Computed values

CsRbCdFeH6 (P3m1) by N12-SX → theoretical band gap 3.57 eV
ordered Ti0.5Zr0.5O2 (No. 12), in the unit cell of TiWO4 by HSE → theoretical band gap 4.83 eV; vs lab value: unstrained Ti0.5Zr0.5O2 (alloy, Pbcn): band gap 3.65 eV (diffuse reflectance at room temperature)
SnHf4S6Se4 (No. 156), at a pressure of 0.5 GPa by rev-vdW-DF2 → theoretical band gap 0.42 eV
TcMnF6 (No. 225), AFM stacking of FM (001) layers by TASK → theoretical band gap 2.62 eV
Ge2CdO2I2 (No. 12) by DSH → theoretical band gap 3.15 eV
ZrIn2I6 (No. 162), at a pressure of 3 GPa by HSE → theoretical band gap 0.59 eV
hexagonal Mn5Ge3 (P63/mcm), +2.4% biaxial strain in the (0001) plane by DFT-LDA → theoretical band gap 0.00 eV; vs lab value: unstrained Mn5Ge3 (P63/mcm): band gap 0 eV (metallic, no gap)
ordered Sn0.125Ge0.125Si0.75 (No. 82), (100)-plane biaxial strain: +1.2% by CAM-B3LYP → theoretical band gap 3.46 eV